DFT results

r2SCAN+rVV10 gives Ru substituting for V in A15 V3Pd (Pm-3n) (1 in 24) a substitutional energy of -0.22 eV.
HSE06+D3(BJ) predicts that a freestanding sheet of FeRhSe<sub>2</sub> (P-4m2, no. 115) (1 layer thick) has a calculated band gap E<sub>g</sub> of 0.00 eV.
r2SCAN gives infinite-layer CaCuO<sub>2</sub> an a-axis lattice constant of 3.843 Å, a lattice parameter c of 3.172 Å, a mass density of 4.807 g/cm³, an average nearest-neighbor distance ⟨d<sub>NN</sub>⟩ of 2.064 Å and a Ca–neighbour distance averaged over the 8 closest atoms of 2.492 Å. When it is measured, a = 3.853, c = 3.177 Å (powder).
BEEF-vdW gives a (010)-oriented surface of ordered InAs<sub>0.25</sub>Sb<sub>0.75</sub> (C2/m, no. 12) (film 10.4 angstroms in thickness) a DOS within ~0.2 eV of E<sub>F</sub> of 0.477 states/eV per atom.
r2SCAN-L gives Hf substituting for In in rock-salt InP (Fm-3m) (12.5% Hf) a DOS within ~0.4 eV of E<sub>F</sub> of 0.354 states/eV per atom.
LDA gives a neutral calcium interstitial in Ca<sub>3</sub>FeN<sub>3</sub> (P6<sub>3</sub>/m, no. 176) (28-atom supercell, referenced to the pure elements) (remark: doubtful: it includes the strain energy of another functional's geometry) a defect formation energy of 1.26 eV.
N12 predicts that La3Y3P2S4 (Cm) has a DOS within ~0.4 eV of E<sub>F</sub> of 0.496 states/eV per atom.
r2SCAN+SOC predicts that Zr<sub>2</sub>ZnN (Cmcm, no. 63) has a mean atomic volume of 15.6 A^3/atom.
PBEsol gives a neutral Sr vacancy (next to 12 Rh and 6 Zn) in Sr2Rh5Zn5 (Pmmm) (24-atom cell) a DOS within ~0.4 eV of E<sub>F</sub> of 0.752 states/eV per atom.
LDA gives a (11-20)-oriented surface of δ-Al<sub>3</sub>Ni<sub>2</sub> (film 4.0 angstroms in thickness) a work function φ of 4.77 eV.
PET-OMAD-S (machine-learned potential) predicts that Ca3Au4Ge2 (C2/m) (remark: without LO-TO splitting) has a highest optical phonon frequency at Γ of 221 cm-1.
MGGAC gives a (010)-cut slab of SrMg<sub>5</sub>In<sub>6</sub> (approximately 7 Å in thickness, {110}-oriented in the parent tetragonal frame, aluminum in place of the outermost indium) a calculated band gap E<sub>g</sub> of 0.00 eV.
r2SCAN predicts that Ba<sub>3</sub>O (Cmme, no. 67) has a formation energy from the elements of -1.37 eV/atom.
HSE06 predicts that a (010)-oriented surface of Ga<sub>3</sub>NP<sub>2</sub> (Imm2, no. 44) (film 10.9 angstroms in thickness) has a calculated smallest valence-to-conduction band gap at the same k-point of 1.163 eV.
PBEsol+DMFT predicts that HfFeIr<sub>2</sub>Co<sub>2</sub>Ga<sub>2</sub> (P-4m2, no. 115) has a maximum PM-phase persistent d-shell moment of 2.515 μ_B and a largest instantaneous d-shell magnetic moment of 2.741 μ_B.
PBEsol predicts that the (101) surface of La2Ta2O5Se2 (I4/mmm) (8.0 Å film) has a work function φ of 4.85 eV.